Computed values

[PBEsol] hexagonal copper thallium oxide (CuTlO2) [P6_3/mmc, no. 194]: density = 8.143 g/cm³, mean distance to the nearest neighbour = 1.925 Å, lattice constant a = 3.480 Å, lattice constant c = 11.66 Å, mean distance from the Tl site to its 6 nearest neighbours = 2.298 Å
[PBEsol] orthorhombic potassium yttrium nickel oxide (KYNiO3) [Imm2, no. 44]: density = 5.128 g/cm³, mean distance to the nearest neighbour = 2.021 Å, lattice constant a = 3.441 Å, lattice constant b = 3.728 Å, lattice constant c = 11.85 Å, mean distance from the Ni site to its 4 nearest neighbours = 1.890 Å
[r²SCAN+D3(BJ)] monoclinic InSbSe3 [C2/m, no. 12]: density = 6.025 g/cm³, mean distance to the nearest neighbour = 2.752 Å, lattice constant a = 19.16 Å, lattice constant b = 3.979 Å, lattice constant c = 6.900 Å, β of the conventional cell = 96.97 °; vs experiment: InSbSe3 (α, orthorhombic): density = 6.16 g/cm³
[LDA] tetragonal iron orthosilicate (Fe2SiO4) [I-42m, no. 121] (remark: not the ground state): density = 4.295 g/cm³, mean distance to the nearest neighbour = 1.732 Å, lattice constant a = 5.189 Å, lattice constant c = 5.852 Å, mean distance from the Fe site to its 4 nearest neighbours = 1.974 Å; vs experiment: Fe2SiO4 (orthorhombic, Pnma): density = 4.3 g/cm³ (298 K)
[LDA] B1 chromium monocarbide: density = 6.652 g/cm³, mean distance to the nearest neighbour = 1.999 Å, lattice constant a = 3.998 Å, mean distance from the Cr site to its 6 nearest neighbours = 1.999 Å; vs experiment: a = 4.03 Å (NaCl type)
[LDA] cubic Br3ISiZn4 [P-43m, no. 215]: density = 4.478 g/cm³, mean distance to the nearest neighbour = 2.631 Å, lattice constant a = 6.243 Å, mean distance from the Zn site to its 5 nearest neighbours = 2.754 Å
[LDA] GePb2C2Sn [P3m1]: density = 8.425 g/cm³, mean distance to the nearest neighbour = 2.298 Å, lattice constant a = 3.522 Å, lattice constant c = 11.55 Å, mean distance from the Pb site to its first shell of neighbours = 2.250 Å
[PBE] cubic C7Si [P-43m, no. 215]: density = 3.368 g/cm³, mean distance to the nearest neighbour = 1.634 Å, lattice constant a = 3.810 Å, mean distance from the C site to its 4 nearest neighbours = 1.637 Å
[PBE+D3(BJ)] trigonal S2Se6Sn3Ti [P3m1, no. 156]: density = 5.486 g/cm³, mean distance to the nearest neighbour = 2.639 Å, lattice constant a = 3.728 Å, lattice constant c = 23.69 Å, mean distance from the Ti site to its 6 nearest neighbours = 2.547 Å
[LDA] antiperovskite ClNa3O, -1% biaxial strain parallel to (001): density = 2.408 g/cm³, mean distance to the nearest neighbour = 2.357 Å, shortest distance from Cl to its first shell of neighbours = 3.071 Å, longest distance from Cl to its first shell of neighbours = 3.092 Å, strain normal to the (001) plane = 0.380 %
[PBE] orthorhombic calcium titanate (CaTiO3) [Amm2, no. 38]: density = 3.767 g/cm³, mean distance to the nearest neighbour = 1.974 Å, lattice constant a = 3.862 Å, lattice constant b = 5.497 Å, lattice constant c = 5.644 Å, mean distance from the Ca site to its 12 nearest neighbours = 2.788 Å; vs experiment: CaTiO3 (orthorhombic perovskite, Pnma): density = 4.03 g/cm³
[PBE] SrGaNO2 [P4/mmm]: density = 5.321 g/cm³, mean distance to the nearest neighbour = 2.144 Å, lattice constant a = 4.048 Å, lattice constant c = 3.873 Å, mean distance from the Ga site to its 6 nearest neighbours = 1.995 Å
[PBEsol] hexagonal iron arsenide (FeAs) [P6_3/mmc, no. 194], initial structure: wurtzite (remark: not the ground state): density = 6.583 g/cm³, mean distance to the nearest neighbour = 2.312 Å, lattice constant a = 4.005 Å, lattice constant c = 4.749 Å, shortest distance from Fe to another atom = 2.312 Å; vs experiment: FeAs (phase not stated): density = 7.85 g/cm³ (298 K, orthorhombic crystals)
[r2SCAN] rhombohedral intermetallic La3Rh2 [R-3, no. 148]: density = 7.810 g/cm³, mean distance to the nearest neighbour = 2.926 Å, lattice constant a = 8.980 Å, lattice constant c = 17.06 Å, mean distance from the Rh site to its 9 nearest neighbours = 3.090 Å
[PBEsol] cubic LaNaO6TaTi [F-43m, no. 216]: density = 6.662 g/cm³, mean distance to the nearest neighbour = 2.119 Å, lattice constant a = 7.858 Å, mean distance from the Ti site to its 6 nearest neighbours = 1.951 Å
[r2SCAN] CsCl-type MgRh [Pm-3m, no. 221]: density = 7.170 g/cm³, mean distance to the nearest neighbour = 2.675 Å, lattice constant a = 3.089 Å, mean distance from the Mg site to its 8 nearest neighbours = 2.675 Å; vs experiment: a = 3.099 Å (CsCl type, 298 K)
[r2SCAN] monoclinic ordered Mg0.25Zn0.75O [Pc, no. 7]: density = 4.981 g/cm³, mean distance to the nearest neighbour = 1.967 Å, lattice constant a = 6.120 Å, lattice constant b = 5.622 Å, lattice constant c = 6.134 Å, β of the conventional cell = 116.0 °
[PBEsol] cubic nickel cobalt selenide (NiCo2Se4) [Fd-3m, no. 227], -3% biaxial strain parallel to (001): density = 7.361 g/cm³, mean distance to the nearest neighbour = 2.256 Å, shortest distance from Ni to its first shell of neighbours = 2.233 Å, longest distance from Ni to its first shell of neighbours = 2.233 Å, strain normal to the (001) plane = 2.862 %
[PBEsol] tetragonal strontium tin titanium oxide (Sr2SnTiO6) [P4/mmm, no. 123]: density = 5.766 g/cm³, mean distance to the nearest neighbour = 2.121 Å, lattice constant a = 3.986 Å, lattice constant c = 7.935 Å, mean distance from the Sr site to its 12 nearest neighbours = 2.815 Å
[PBE] orthorhombic intermetallic ScTi2V [Pmm2, no. 25]: density = 4.474 g/cm³, mean distance to the nearest neighbour = 2.796 Å, lattice constant a = 2.911 Å, lattice constant b = 4.624 Å, lattice constant c = 5.283 Å, mean distance from the Ti site to its 12 nearest neighbours = 2.936 Å
[PBE] Ca4SbBiO [I4mm]: density = 4.532 g/cm³, mean distance to the nearest neighbour = 2.730 Å, lattice constant a = 4.723 Å, lattice constant c = 16.66 Å, mean distance from the Sb site to its 9 nearest neighbours = 3.297 Å
[PBE] rhombohedral dizirconium silicide (Zr2Si) [R-3m, no. 166]: density = 5.360 g/cm³, mean distance to the nearest neighbour = 2.629 Å, lattice constant a = 3.779 Å, lattice constant c = 15.82 Å, mean distance from the Zr site to its 3 nearest neighbours = 2.629 Å; vs experiment: Zr2Si (C16, I4/mcm): density = 6 g/cm³
[r2SCAN] trigonal barium cadmium phosphide (BaCd2P2) [P-3m1, no. 164]: density = 5.470 g/cm³, mean distance to the nearest neighbour = 2.787 Å, lattice constant a = 4.423 Å, lattice constant c = 7.600 Å, mean distance from the P site to its 4 nearest neighbours = 2.691 Å; vs experiment: a = 4.402 Å (powder, Guinier X-ray diffraction)
[PBEsol] tetragonal O5SiW [I4mm, no. 107]: density = 4.700 g/cm³, mean distance to the nearest neighbour = 1.716 Å, lattice constant a = 4.912 Å, lattice constant c = 8.549 Å, mean distance from the Si site to its 5 nearest neighbours = 1.706 Å
[PBEsol] orthorhombic B2CCdSn [Ima2, no. 46], P = 9 GPa: density = 6.362 g/cm³, mean distance to the nearest neighbour = 1.849 Å, mean distance from the Sn site to its 3 nearest neighbours = 2.533 Å
[PBEsol] SnWO5 [Pm]: density = 6.652 g/cm³, mean distance to the nearest neighbour = 1.898 Å, lattice constant a = 3.792 Å, lattice constant b = 3.779 Å, lattice constant c = 6.729 Å, β of the conventional cell = 97.95 °
[PBEsol] BAl7N8 [Pm]: density = 3.279 g/cm³, mean distance to the nearest neighbour = 1.808 Å, lattice constant a = 7.173 Å, lattice constant b = 3.052 Å, lattice constant c = 7.233 Å, β of the conventional cell = 94.44 °
[PBE] LaYO3 [P3m1]: density = 6.000 g/cm³, mean distance to the nearest neighbour = 2.334 Å, lattice constant a = 3.816 Å, lattice constant c = 6.054 Å, mean distance from the Y site to its 4 nearest neighbours = 2.241 Å
[PBE] trigonal Hg2S3SeZn2 [P3m1, no. 156]: density = 6.064 g/cm³, mean distance to the nearest neighbour = 2.450 Å, lattice constant a = 4.058 Å, lattice constant c = 13.58 Å, mean distance from the Hg site to its 4 nearest neighbours = 2.592 Å
[PBEsol] YMoSi [P4/nmm]: density = 6.250 g/cm³, mean distance to the nearest neighbour = 2.705 Å, lattice constant a = 3.858 Å, lattice constant c = 7.602 Å, mean distance from the Mo site to its 4 nearest neighbours = 2.616 Å
[PBEsol] cubic intermetallic Zr6NiZn [Pm-3, no. 200]: density = 7.222 g/cm³, mean distance to the nearest neighbour = 2.731 Å, lattice constant a = 5.364 Å, mean distance from the Zr site to its 14 nearest neighbours = 3.117 Å
[PBE] trigonal intermetallic PtCoPd [P3m1, no. 156]: density = 14.05 g/cm³, mean distance to the nearest neighbour = 2.620 Å, lattice constant a = 2.730 Å, lattice constant c = 6.596 Å, mean distance from the Pt site to its 12 nearest neighbours = 2.741 Å